Simulation summary

Mg5ZnO6 (P4/mmm), +2% (001) biaxial strain
functional: DFT-r2SCAN
volume: 10 Å³ per atom

AlGa3P3As (Pm)
functional: DFT-PBEsol
volume: 21 Å³ per atom

Sc2InAl3N6 (P-3m1)
functional: GAM
volume: 10 Å³ per atom

Zr2PdSb3 (P-4m2), -1.5% (001) biaxial strain
functional: DFT-HSE06
volume: 22 Å³ per atom

Y2HfZrSb2 (Immm)
functional: DFT-HSE06
volume: 25 Å³ per atom

hcp Mg (P63/mmc), -3.6% uniaxial strain along [11-20]
functional: MS-B86bl
volume: 23 Å³ per atom
measured: unstrained Mg (P63/mmc): volume = 23.79 Å³/atom (diffraction)

NbRhSn half-Heusler, uniaxial [111] strain of +0.75%
functional: OFR2
volume: 19 Å³ per atom
measured: unstrained NbRhSn (F-43m): volume = 19.21 Å³/atom (diffraction)

Sr4Au6GaSi (Fmm2)
functional: DFT-HSE06
volume: 25 Å³ per atom